Simulation summary

PET-MAD-S 1.6 (machine-learned potential) gives hexagonal Br6Mg2Sr (space group #189) (remark: without LO-TO splitting) a highest zone-center phonon of 237 cm-1.
PET-OMat-S (machine-learned potential) gives monoclinic S3Sc5Se3Y (space group #8) a shear modulus (Hill average) of 51.73 GPa, a Young's modulus (Hill average) of 129.5 GPa, a highest zone-centre vibration of the computed cell of 342.6 cm⁻¹, an energy of mixing from Sc2SeS and Y2SeS in the R3m structure of 16.97 meV/atom, a Poisson's ratio (Hill average) of 0.252 and a longitudinal speed of sound in a polycrystal of 5.880 km/s.
MACE-MPA-0 (machine-learned potential) predicts that tetragonal Al4Co5Ge (space group #123) (uniaxially strained by -0.5% along [001]) has a volume of 12 Å³/atom.
r²SCANh gives BiRhI6 (space group C2) (-1.5% uniaxial strain along [100]) a calculated band gap of 1.8 eV.
PET-MAD-S 1.6+D3(BJ) (machine-learned potential) gives orthorhombic I4LiNa2Tl (space group #65) a formation energy of -1.5 eV/atom.
GGA-PBEsol gives orthorhombic NTi2 (space group #63) a volume of 12 Å³/atom. In the lab, NTi2 (I41/amd) shows a volume of 12.58 Å³/atom (diffraction).
r²SCAN+rVV10 gives tetragonal IrNi (space group #123) a calculated band gap of 0.0 eV.
GGA-PBEsol predicts that HfNb2N (space group P4/nmm) (remark: without LO-TO splitting) has a highest zone-center phonon of 568 cm-1.
r²SCAN+SOC predicts that c-N4Zr3 ((001) biaxial strain, ε = +1%) has an energy relative to the unstrained cell of 2.493 meV/atom and a mean in-plane stress, positive in tension of 3.547 GPa.
r²SCAN predicts that tetragonal Ir2LaZr2 (space group #139) has a volume of 23 Å³/atom.
sX-LDA predicts that tetragonal F2Mn2OSr2Te2 (space group #139) (uniaxial ε_[110] = -1.5%, ε_⊥ = 0) has a magnetic moment of 0.0 μB/atom.
r²SCAN predicts that ErCu4Zn (space group F-43m) (on the lattice of ScCu4Zn) has a density of states within about 0.2 eV of the Fermi level of 0.530 states/eV per atom, a spin polarisation near the Fermi level of -17.53 % and a largest spin moment on one atom of 2.838 μB.
HSE predicts that orthorhombic Hf3InTi (space group #44) has a volume of 21 Å³/atom.
r²SCAN predicts that tetragonal Ge5Si (space group #119) ((001) biaxial strain, ε = +1.6%) has an energy relative to the unstrained cell of 4.607 meV/atom and a mean in-plane stress, positive in tension of 2.183 GPa.
GW (G0W0@HSE06) predicts that tetragonal CaCuFTe (space group #129) has a calculated band gap of 2.9 eV.
HSE gives Na3LiSe2 (space group P-4m2) a calculated band gap of 3.3 eV.
WC gives tetragonal GeHfSi3W (space group #99) a formation energy of -0.3 eV/atom.
HSE predicts that Ca2OBrI (space group C2/m) has a calculated band gap of 5.1 eV.
MACE-MPA-0 (machine-learned potential) predicts that hexagonal BSb2Ti6 (space group #189) has a shear modulus (Hill average) of 62.83 GPa, a Young's modulus (Hill average) of 164.5 GPa, an elastic constant C11 of 218.2 GPa, an elastic constant C12 of 114.7 GPa, an elastic constant C13 of 109.2 GPa and an elastic constant C33 of 195.7 GPa.
PET-OMat-S (machine-learned potential) gives orthorhombic Al4PtRh2 (space group #65) (remark: without LO-TO splitting) a highest zone-center phonon of 364 cm-1.
GGA-PBEsol predicts that tetragonal LaNi2P2 (space group #139) ((001) biaxial strain, ε = -1%) has a density of states within about 0.2 eV of the Fermi level of 0.369 states/eV per atom, a Drude plasma energy (mean over directions) of 3.924 eV, a Drude plasma energy (in the basal plane) of 3.750 eV, a Drude plasma energy (along c) of 4.250 eV, a resistivity times mean free path, ρλ (mean over directions) of 15.63 10⁻¹⁶ Ω m² and a resistivity times mean free path, ρλ (in the basal plane) of 17.39 10⁻¹⁶ Ω m².
GGA-PBEsol predicts that tetragonal PtYZr (space group #129) has a resistivity times mean free path, ρλ (in the basal plane) of 12.39 10⁻¹⁶ Ω m², a resistivity times mean free path, ρλ (along c) of 17.86 10⁻¹⁶ Ω m², a Poisson's ratio (Hill average) of 0.360, a longitudinal speed of sound in a polycrystal of 4.003 km/s, a transverse speed of sound in a polycrystal of 1.870 km/s and an elastic Debye temperature of 218.6 K.
MACE-MPA-0 (machine-learned potential) gives tetragonal LiPSe4Zn (space group #82) a formation energy of -0.5 eV/atom.
PET-MAD-S 1.6 (machine-learned potential) gives monoclinic ClInS2Sr (space group #12) a lowest optical phonon at the zone centre (negative if imaginary) of 18.06 cm⁻¹.